With DFT-r2SCAN, we obtain for V40C17 (space group P-1) (no spin) an E_form of -0.46 eV atom⁻¹.
Calculations on hR24-WB3 (space group R-3m) with DFT-r2SCAN yield an E_form of -0.32 eV atom⁻¹.
Calculations on AlB2-type ThAl2 with DFT (LDA) yield an E_form of -0.40 eV atom⁻¹. Measurements on ThAl2 (P6/mmm) find a formation enthalpy of -140 kJ/mol (298 K, direct synthesis calorimetry).
With DFT-r2SCAN, we obtain for Nb4O5 (space group P42/nmc, tetragonal) an E_form of -2.41 eV atom⁻¹.
With DFT-r2SCAN, we obtain for HoRuSi2 (space group P21/m, monoclinic) an E_form of -0.89 eV atom⁻¹.
Calculations on Ca7BiSi8Te8O48 (space group P312, trigonal) with r²SCANh yield an E_form of -2.21 eV atom⁻¹.
With DFT-r2SCAN, we obtain for CsCl-type GdCd an E_form of -0.36 eV atom⁻¹.
Calculations on post-perovskite CaPtO3 with DFT-r2SCAN yield an E_form of -1.79 eV atom⁻¹.
Calculations on CuCdGaSe3 (space group Cm, monoclinic) with DFT-HSE06 yield an E_form of -0.65 eV atom⁻¹.
Calculations on NiAlSi (space group F-43m) with DFT-r2SCAN yield an E_form of -0.53 eV atom⁻¹.
Calculations on SbAs3Te6 (space group P21/m, monoclinic) (ISPIN = 1) with r²SCAN+rVV10 yield an E_form of -0.01 eV atom⁻¹.
With DFT-r2SCAN, we obtain for MnFe3Al4 (space group P4/mmm) an E_form of -0.26 eV atom⁻¹.
Calculations on Sr3P2 (space group I-42d, tetragonal) with r²SCAN+rVV10 yield an E_form of -1.27 eV atom⁻¹. In experiments on Sr3P2 (phase not stated), the formation enthalpy is -152 kcal/mol, or -1.32 eV/atom (298 K).
Calculations on HgZn4S5 (space group I-4, tetragonal) with r²SCAN+rVV10 yield an E_form of -0.81 eV atom⁻¹.
With r²SCAN+rVV10, we obtain for Cs2VSe3 (space group Cmcm) an E_form of -1.28 eV atom⁻¹.
With DFT-r2SCAN, we obtain for LiCuAl2Te4 (space group I-4, tetragonal) an E_form of -0.63 eV atom⁻¹.